Q: What does DFT (r2SCAN) give for LaTcSi3 (#107)?
A: The theoretical bandgap is 0.00 eV.

Q: What does DFT (r2SCAN) give for MoSi2-type FeAl2?
A: The largest atom-resolved magnetic moment is 0.91 μ_B, the saturation magnetization is 0.00 T, the abs((N_↑ − N_↓)/(N_↑ + N_↓)) at EF is 0.0 % and the energetic preference for ferromagnetism over the lowest-lying alternative ordering is -17 meV per magnetic atom.

Task: estimate the DFT (r2SCAN) result for MgHfZr (#164).
Answer: formation energy 0.03 eV per atom

Q: What does DFT (r2SCAN) give for TcSi (#221)?
A: The calculated density is 8.18 g cm⁻³, the signed distance to the hull of all other phases (positive above) is 100 meV atom⁻¹, the cohesion energy is 5.89 eV per atom and the DOS(EF) is 0.63 per eV per atom.
Experimentally, TcSi (P213) has a density of 7.848 g/cm³ (X-ray).

Task: estimate the DFT (r2SCAN) result for SrLuPt2P2 (#164).
Answer: formation energy -1.35 eV per atom

Q: What does DFT (r2SCAN) give for Na2CO3 (Pmmn)?
A: The cell volume per atom is 13.0 Å³ per atom.
Experiment gives Na2CO3 (C2/m) a volume of 11.52 Å³/atom (diffraction).

Task: estimate the r2SCAN with independent particles and HSE06's gap, at long wavelengths result for Hg6(PF6)Te4F3 (#156).
Answer: long-wavelength birefringence in the independent-particle approximation 0.004 and long-wavelength refractive index (IPA) 2.25

Task: estimate the r2SCAN+rVV10 result for Hg4NbCl6 (#162).
Answer: calculated density 6.75 g cm⁻³, signed distance to the hull of all other phases (positive above) 27 meV atom⁻¹, cohesion energy 2.58 eV per atom and DOS(EF) 0.12 per eV per atom

Q: What does DFT (r2SCAN) give for LiCuBr2 (I-42d)?
A: The formation energy is -1.03 eV per atom.

Q: What does hybrid DFT (HSE06) give for Rb2CeCl6 (Fm-3m)?
A: The theoretical minimum direct band gap is 3.33 eV.

Q: What does r2SCAN+rVV10 give for LuRh3B2 (#191)?
A: The calculated density is 10.96 g cm⁻³, the signed distance to the hull of all other phases (positive above) is 1 meV atom⁻¹, the cohesion energy is 6.54 eV per atom and the DOS(EF) is 0.34 per eV per atom.

Q: What does r2SCAN+rVV10 give for Tl2MgHfS4 (#15)?
A: The magnetic moment per atom is 0.00 Bohr magnetons per atom.

Task: estimate the DFT (r2SCAN) result for SrCO3 (#186).
Answer: calculated density 3.77 g cm⁻³, signed distance to the hull of all other phases (positive above) 38 meV atom⁻¹ and cohesion energy 6.01 eV per atom
Experimentally, SrCO3 (strontianite, Pnma) has a density of 3.7 g/cm³ (298 K).

Q: What does DFT (r2SCAN) give for Sr2BiTaO6 (#12)?
A: The high-frequency relative permittivity is 5.00, the wavenumber of the lowest optical phonon at the Γ point is 23 cm^-1 and the highest phonon frequency at Γ with the non-analytical term correction is 768 cm^-1.

Task: estimate the DFT (r2SCAN) result for Li2AlB4 (#166).
Answer: cell volume per atom 10.4 Å³ per atom

Q: What does hybrid DFT (HSE06) give for Y2(CO3)3 (Cm)?
A: The cell volume per atom is 11.8 Å³ per atom.